Simulation summary

1. CuNaNi₂O₆ (C2/m): a learned potential, on a structure that the potential relaxed and DFT didn't mean atomic volume of the structure optimised with a machine-learned potential and not with DFT 11.69 Å³ per atom, MLIP formation energy (MLIP-relaxed structure, no DFT relaxation) -0.929 eV/atom, MLIP energy above competing phases (MLIP-relaxed structure, no DFT relaxation) 82 meV atom⁻¹
2. PbVO3Cl (P21/c): a learned potential, on a structure that the potential relaxed and DFT didn't mean atomic volume of the structure optimised with a machine-learned potential and not with DFT 16.30 Å³ per atom, MLIP formation energy (MLIP-relaxed structure, no DFT relaxation) -1.862 eV/atom, MLIP energy above competing phases (MLIP-relaxed structure, no DFT relaxation) 81 meV atom⁻¹
3. Ba₂Ga₃Ir₃ (P4/nmm): a learned potential, on a structure that the potential relaxed and DFT didn't mean atomic volume of the structure optimised with a machine-learned potential and not with DFT 21.43 Å³ per atom, MLIP formation energy (MLIP-relaxed structure, no DFT relaxation) -0.444 eV/atom, MLIP energy above competing phases (MLIP-relaxed structure, no DFT relaxation) 88 meV atom⁻¹
4. Au₄Hf₅Pt₁₅ (P6̄2m): a learned potential, on a structure that the potential relaxed and DFT didn't mean atomic volume of the structure optimised with a machine-learned potential and not with DFT 15.99 Å³ per atom, MLIP formation energy (MLIP-relaxed structure, no DFT relaxation) -0.831 eV/atom, MLIP energy above competing phases (MLIP-relaxed structure, no DFT relaxation) 85 meV atom⁻¹
5. PdPt₄Si (I4/mcm): a learned potential, on a structure that the potential relaxed and DFT didn't mean atomic volume of the structure optimised with a machine-learned potential and not with DFT 14.42 Å³ per atom, MLIP formation energy (MLIP-relaxed structure, no DFT relaxation) -0.334 eV/atom, MLIP energy above competing phases (MLIP-relaxed structure, no DFT relaxation) 36 meV atom⁻¹
6. O₂₅Rb₂₆Si₆ (R3̄): a learned potential, on a structure that the potential relaxed and DFT didn't mean atomic volume of the structure optimised with a machine-learned potential and not with DFT 21.44 Å³ per atom, MLIP formation energy (MLIP-relaxed structure, no DFT relaxation) -2.134 eV/atom, MLIP energy above competing phases (MLIP-relaxed structure, no DFT relaxation) 51 meV atom⁻¹
7. Au₂NbSbTe₄ (I4/mcm): a learned potential, on a structure that the potential relaxed and DFT didn't mean atomic volume of the structure optimised with a machine-learned potential and not with DFT 24.83 Å³ per atom, MLIP formation energy (MLIP-relaxed structure, no DFT relaxation) -0.080 eV/atom, MLIP energy above competing phases (MLIP-relaxed structure, no DFT relaxation) 186 meV atom⁻¹
8. ReSi₂W₂ (I4/mmm): a learned potential, on a structure that the potential relaxed and DFT didn't mean atomic volume of the structure optimised with a machine-learned potential and not with DFT 14.07 Å³ per atom, MLIP formation energy (MLIP-relaxed structure, no DFT relaxation) -0.098 eV/atom, MLIP energy above competing phases (MLIP-relaxed structure, no DFT relaxation) 135 meV atom⁻¹
9. Mg5Pd6Au2 (I4/mmm): a learned potential, on a structure that the potential relaxed and DFT didn't mean atomic volume of the structure optimised with a machine-learned potential and not with DFT 15.45 Å³ per atom, MLIP formation energy (MLIP-relaxed structure, no DFT relaxation) -0.613 eV/atom, MLIP energy above competing phases (MLIP-relaxed structure, no DFT relaxation) 59 meV atom⁻¹
10. Au2ZrGa (Fm-3m): a learned potential, on a structure that the potential relaxed and DFT didn't mean atomic volume of the structure optimised with a machine-learned potential and not with DFT 17.62 Å³ per atom, MLIP formation energy (MLIP-relaxed structure, no DFT relaxation) -0.464 eV/atom, MLIP energy above competing phases (MLIP-relaxed structure, no DFT relaxation) 84 meV atom⁻¹
11. BaPtZn (P4/nmm): a learned potential, on a structure that the potential relaxed and DFT didn't mean atomic volume of the structure optimised with a machine-learned potential and not with DFT 24.44 Å³ per atom, MLIP formation energy (MLIP-relaxed structure, no DFT relaxation) -0.607 eV/atom, MLIP energy above competing phases (MLIP-relaxed structure, no DFT relaxation) 23 meV atom⁻¹
12. KCuMn2O6 (P-31m): a learned potential, on a structure that the potential relaxed and DFT didn't mean atomic volume of the structure optimised with a machine-learned potential and not with DFT 13.41 Å³ per atom, MLIP formation energy (MLIP-relaxed structure, no DFT relaxation) -1.574 eV/atom, MLIP energy above competing phases (MLIP-relaxed structure, no DFT relaxation) 25 meV atom⁻¹
13. B₄LaPt₄ (P4₂/n): a learned potential, on a structure that the potential relaxed and DFT didn't mean atomic volume of the structure optimised with a machine-learned potential and not with DFT 13.57 Å³ per atom, MLIP formation energy (MLIP-relaxed structure, no DFT relaxation) -0.455 eV/atom, MLIP energy above competing phases (MLIP-relaxed structure, no DFT relaxation) 112 meV atom⁻¹
14. DyGa₆Hf (Fm3̄m): a learned potential, on a structure that the potential relaxed and DFT didn't mean atomic volume of the structure optimised with a machine-learned potential and not with DFT 17.77 Å³ per atom, MLIP formation energy (MLIP-relaxed structure, no DFT relaxation) -0.506 eV/atom, MLIP energy above competing phases (MLIP-relaxed structure, no DFT relaxation) 20 meV atom⁻¹
15. Os2AlSi2 (I4/mmm): a learned potential, on a structure that the potential relaxed and DFT didn't mean atomic volume of the structure optimised with a machine-learned potential and not with DFT 13.15 Å³ per atom, MLIP formation energy (MLIP-relaxed structure, no DFT relaxation) -0.354 eV/atom, MLIP energy above competing phases (MLIP-relaxed structure, no DFT relaxation) 102 meV atom⁻¹
16. Al₂CLiV₂ (P3̄m1): a learned potential, on a structure that the potential relaxed and DFT didn't mean atomic volume of the structure optimised with a machine-learned potential and not with DFT 13.56 Å³ per atom, MLIP formation energy (MLIP-relaxed structure, no DFT relaxation) -0.327 eV/atom, MLIP energy above competing phases (MLIP-relaxed structure, no DFT relaxation) 103 meV atom⁻¹
17. LaNiGe (P4/nmm): a learned potential, on a structure that the potential relaxed and DFT didn't mean atomic volume of the structure optimised with a machine-learned potential and not with DFT 20.54 Å³ per atom, MLIP formation energy (MLIP-relaxed structure, no DFT relaxation) -0.725 eV/atom, MLIP energy above competing phases (MLIP-relaxed structure, no DFT relaxation) 32 meV atom⁻¹
18. Al₃As₄Na₃O₁₆ (P1̄): a learned potential, on a structure that the potential relaxed and DFT didn't mean atomic volume of the structure optimised with a machine-learned potential and not with DFT 11.84 Å³ per atom, MLIP formation energy (MLIP-relaxed structure, no DFT relaxation) -2.211 eV/atom, MLIP energy above competing phases (MLIP-relaxed structure, no DFT relaxation) 65 meV atom⁻¹
19. AuCaNi₈Sr₂ (R3̄m): a learned potential, on a structure that the potential relaxed and DFT didn't mean atomic volume of the structure optimised with a machine-learned potential and not with DFT 15.86 Å³ per atom, MLIP formation energy (MLIP-relaxed structure, no DFT relaxation) -0.111 eV/atom, MLIP energy above competing phases (MLIP-relaxed structure, no DFT relaxation) 57 meV atom⁻¹
20. BaCdPt (P4/nmm): a learned potential, on a structure that the potential relaxed and DFT didn't mean atomic volume of the structure optimised with a machine-learned potential and not with DFT 26.44 Å³ per atom, MLIP formation energy (MLIP-relaxed structure, no DFT relaxation) -0.552 eV/atom, MLIP energy above competing phases (MLIP-relaxed structure, no DFT relaxation) 56 meV atom⁻¹
21. Zr2OsIr3 (P-62c): a learned potential, on a structure that the potential relaxed and DFT didn't mean atomic volume of the structure optimised with a machine-learned potential and not with DFT 16.48 Å³ per atom, MLIP formation energy (MLIP-relaxed structure, no DFT relaxation) -0.672 eV/atom, MLIP energy above competing phases (MLIP-relaxed structure, no DFT relaxation) 46 meV atom⁻¹
22. pentalithium aluminate (Ccc2): a learned potential, on a structure that the potential relaxed and DFT didn't mean atomic volume of the structure optimised with a machine-learned potential and not with DFT 9.07 Å³ per atom, MLIP formation energy (MLIP-relaxed structure, no DFT relaxation) -2.480 eV/atom, MLIP energy above competing phases (MLIP-relaxed structure, no DFT relaxation) 38 meV atom⁻¹ [experiment: Li5AlO4 (Pmmn): volume 9.35 Å³/atom (diffraction)]
23. Nb₆S₈Ti (P2/m): a learned potential, on a structure that the potential relaxed and DFT didn't mean atomic volume of the structure optimised with a machine-learned potential and not with DFT 16.01 Å³ per atom, MLIP formation energy (MLIP-relaxed structure, no DFT relaxation) -1.253 eV/atom, MLIP energy above competing phases (MLIP-relaxed structure, no DFT relaxation) 20 meV atom⁻¹
24. SbSrZr (I4/mmm): a learned potential, on a structure that the potential relaxed and DFT didn't mean atomic volume of the structure optimised with a machine-learned potential and not with DFT 28.70 Å³ per atom, MLIP formation energy (MLIP-relaxed structure, no DFT relaxation) -0.803 eV/atom, MLIP energy above competing phases (MLIP-relaxed structure, no DFT relaxation) 126 meV atom⁻¹